Simulation summary

Task: estimate the GGA-PBE result for C15 NaPt2 (Fd-3m).
Answer: calculated density 12.62 g cm⁻³, mean nearest-neighbor separation 2.833 Å, unit-cell parameter a 7.576 Å and mean bond length between the Na site and its 16 nearest neighbours 3.176 Å
In the lab, it shows a = 7.482 Å (diffraction).

Q: What does GGA-PBE give for B2 TiRu (uniaxial strain ε = -1.2% along [110])?
A: The calculated density is 8.505 g cm⁻³, the mean nearest-neighbor separation is 2.648 Å, the distance from ruthenium to the closest atom in its first coordination shell is 2.648 Å, the first-shell Ru bond distance (max.) is 2.679 Å and the mean transverse strain ε_trans is 0.379 %.